{"compound": "Y3Au3Sb4", "space_group": "I-43d", "method": "r²SCAN+rVV10", "modulus of rigidity [GPa]": 45, "Young's modulus [GPa]": 117}
{"compound": "(C2H10N2)Br2", "space_group": "C2/m, no. 12", "experimental value": "volume = 10.63 Å³/atom (100 K, diffraction)", "method": "r²SCAN+D4", "volume per atom [Å3/atom]": 11}
{"compound": "BaBe2(BO3)2", "space_group": "Fddd, no. 70", "method": "HSE06", "computed band-gap energy [eV]": 7.4}
{"compound": "Mn3Ni9Ga4", "space_group": "P4/mmm, no. 123", "method": "r2SCAN", "volume per atom [Å3/atom]": 12}
{"compound": "SrPd2Ge2", "space_group": "I4/mmm, no. 139", "experimental value": "superconducting temperature = 3.04 K", "method": "isotropic Eliashberg theory in r²SCAN", "r2SCAN superconducting transition temperature from isotropic Eliashberg theory [K]": 3.3}
{"compound": "Al3O3N", "space_group": "R-3m", "method": "HSE06", "computed band-gap energy [eV]": 5.9}
{"compound": "P4Se3", "space_group": "Pnma", "method": "r²SCAN+D4", "E_f [eV/atom]": -0.1}
{"compound": "Li3Ir2In3", "space_group": "R3m", "method": "r²SCAN, from the optical spectrum", "plasma frequency of the Drude term [eV]": 5.27}
{"compound": "CuV(PO4)2", "space_group": "P-1, no. 2", "method": "r²SCAN+U", "modulus of rigidity [GPa]": 53, "Young's modulus [GPa]": 130}
{"compound": "Sr4MgIn3", "space_group": "Im-3m, no. 229", "method": "r2SCAN", "modulus of rigidity [GPa]": 22, "Young's modulus [GPa]": 52}
{"compound": "AcHg2In", "space_group": "Fm-3m, no. 225", "method": "r²SCAN+rVV10", "modulus of rigidity [GPa]": 11, "Young's modulus [GPa]": 31}
{"compound": "ZnAlSbTe", "space_group": "R3m, no. 160", "method": "r2SCAN", "electronic part of the relative permittivity at the r²SCAN level": 9.06}
{"compound": "Mg4Al3", "space_group": "P6/mmm, no. 191", "method": "linear response in r²SCAN", "EPC constant λ (r2SCAN, SOC-corrected where applicable)": 0.52}
{"compound": "MgZn3Se4", "space_group": "P-43m", "system": "(331) surface", "method": "r2SCAN", "specific surface energy [J m-2]": 0.6}
{"compound": "W2GaC", "space_group": "P63/mmc, no. 194", "system": "(10-12) surface plane", "method": "r2SCAN", "specific surface energy [J m-2]": 1.9}
{"compound": "Cu3Ge", "space_group": "Pm-3m", "method": "r2SCAN", "current spin polarization (I_maj − I_min)/(I_maj + I_min) [%]": 0.00, "lowest plasma frequency ω_p along any direction [eV]": 8.53, "ħω_p (largest principal component) [eV]": 8.53, "ρλ [10⁻¹⁶ Ω m²]": 7.4, "ρ_0λ along the optimal transport axis [10⁻¹⁶ Ω m²]": 7.4, "worst-axis ρλ product [10⁻¹⁶ Ω m²]": 7.4}